compound; space group; experiment; functional; remark; result
Cu3In2GaSe6; C2, #5; -; DFT-r2SCAN; -; calculated min. direct gap 0.20 eV
C8H7KS2; P21/c; -; DFT-HSE06; -; "calculated min. direct gap 2.77 eV; bandgap calculated with spin–orbit coupling (SOC) 2.74 eV"
Ba3NdInS6; R-3c, #167; -; r2SCAN+rVV10; 4f levels left out; calculated min. direct gap 2.87 eV
Li8ZrO6; R-3, #148; -; DFT-HSE06; -; "calculated min. direct gap 6.90 eV; bandgap calculated with spin–orbit coupling (SOC) 6.64 eV"
Sr2BiI; R-3m, #166; -; DFT-HSE06; -; "calculated min. direct gap 1.58 eV; bandgap calculated with spin–orbit coupling (SOC) 1.03 eV; calculated minimum direct band gap with spin-orbit coupling 1.06 eV"
Ba3In2WO9; P-3m1, #164; -; DFT-r2SCAN; -; "calculated min. direct gap 2.88 eV; bandgap calculated with spin–orbit coupling (SOC) 2.76 eV"
SrMn2O4; Pbcm; -; DFT-HSE06; -; calculated min. direct gap 4.03 eV
Rb3NpPu2S6; C2/m; -; DFT-HSE06; -; calculated min. direct gap 1.83 eV
AgBSe2; I-42d, #122; -; DFT-HSE06; -; "calculated min. direct gap 2.62 eV; bandgap calculated with spin–orbit coupling (SOC) 2.58 eV"
Cs3Dy2YS6; C2/m, #12; -; DFT-HSE06; 4f levels left out; calculated min. direct gap 3.36 eV
C9H13NO3; P-1, #2; -; DFT-HSE06; -; "calculated min. direct gap 6.03 eV; bandgap calculated with spin–orbit coupling (SOC) 5.97 eV"
LiAg2VO4; I-4, #82; -; DFT-HSE06; -; "calculated min. direct gap 3.19 eV; bandgap calculated with spin–orbit coupling (SOC) 2.90 eV"
AgGaSeS; I212121, #24; AgGaSeS (alloy, I-42d): band gap 2.33 eV (nanostructure, UV-vis absorption edge extrapolation); DFT-HSE06; -; "calculated min. direct gap 1.87 eV; bandgap calculated with spin–orbit coupling (SOC) 1.85 eV"
BaAgSbSe3; C2/c, #15; -; DFT-HSE06; -; "calculated min. direct gap 1.76 eV; bandgap calculated with spin–orbit coupling (SOC) 1.72 eV; calculated minimum direct band gap with spin-orbit coupling 1.74 eV"
Rb3Sm2TmTe6; C2/m, #12; -; r2SCAN+rVV10; 4f levels left out; calculated min. direct gap 2.14 eV
RbTl3U2S6; C2/m, #12; -; DFT-HSE06; -; calculated min. direct gap 1.93 eV
wadeite-type Rb2TiSi3O9; -; -; DFT-HSE06; -; "calculated min. direct gap 5.10 eV; bandgap calculated with spin–orbit coupling (SOC) 5.10 eV"
trichlorosulfonium hexachloroantimonate; R-3m, #166; -; DFT-HSE06; -; "calculated min. direct gap 3.04 eV; bandgap calculated with spin–orbit coupling (SOC) 3.04 eV; calculated minimum direct band gap with spin-orbit coupling 3.04 eV"
C13H23ClO; P21, #4; -; DFT-HSE06; -; "calculated min. direct gap 6.26 eV; bandgap calculated with spin–orbit coupling (SOC) 6.26 eV"
Ca3PbSe4; Cmmm; -; DFT-HSE06; -; "calculated min. direct gap 2.97 eV; bandgap calculated with spin–orbit coupling (SOC) 2.58 eV; calculated minimum direct band gap with spin-orbit coupling 2.58 eV"
MgInCrS4; Imma, #74; -; DFT-r2SCAN; -; calculated min. direct gap 1.97 eV
Ba5Bi2OS; P4/mmm, #123; -; DFT-HSE06; -; "calculated min. direct gap 1.02 eV; bandgap calculated with spin–orbit coupling (SOC) 0.45 eV; calculated minimum direct band gap with spin-orbit coupling 0.45 eV"
RbCeHgSe3; Cmcm, #63; -; DFT-HSE06; -; calculated min. direct gap 2.29 eV
Nd2GeO5; P21/c, #14; -; DFT-HSE06; 4f levels left out; calculated min. direct gap 5.69 eV